Computed values

hybrid DFT (HSE06) run on Be1 Cd3 Te4 [P-43m] finished: calculated direct band gap = 2.10 eV, calculated band-gap energy (incl. SOC) = 1.80 eV
hybrid DFT (HSE06) run on K2ZnCl2F2 [I4/mmm] finished: calculated direct band gap = 6.17 eV
hybrid DFT (HSE06) run on Ag3 S4 V1 [P-43m] finished: calculated direct band gap = 1.97 eV, calculated band-gap energy (incl. SOC) = 1.72 eV
hybrid DFT (HSE06) run on Zn(C2H7ON4)(PO4) [P21/c] finished: calculated direct band gap = 6.19 eV
r2SCAN+U run on Bi2 Fe1 Ga1 O6 [R3] finished: calculated direct band gap = 2.59 eV
hybrid DFT (HSE06) run on Pb2GeTe2Se2 [P21/m] finished: calculated direct band gap = 0.35 eV
hybrid DFT (HSE06) run on In2 O7 Ti2 [Fd-3m] finished: calculated direct band gap = 2.28 eV
hybrid DFT (HSE06) run on In1 S1 [Pnnm] finished: calculated direct band gap = 2.55 eV, calculated band-gap energy (incl. SOC) = 2.22 eV [measured: smallest direct gap = 2.44 eV (single crystal, 300 K, optical measurements), band gap = 2.07 eV (orthorhombic, 4.2 K)]
hybrid DFT (HSE06) run on Ba1 La2 O5 Pd1 [P4/mbm] finished: calculated direct band gap = 4.30 eV
hybrid DFT (HSE06) run on Cd1 Ge1 K2 S4 [I-42m] finished: calculated direct band gap = 3.84 eV, calculated band-gap energy (incl. SOC) = 3.70 eV
hybrid DFT (HSE06) run on Sb2 Sn2 Te5 [P-3m1] finished: calculated direct band gap = 0.44 eV
hybrid DFT (HSE06) run on Rb2ZrTe3 [P21/c] finished: calculated direct band gap = 0.81 eV, calculated band-gap energy (incl. SOC) = 0.68 eV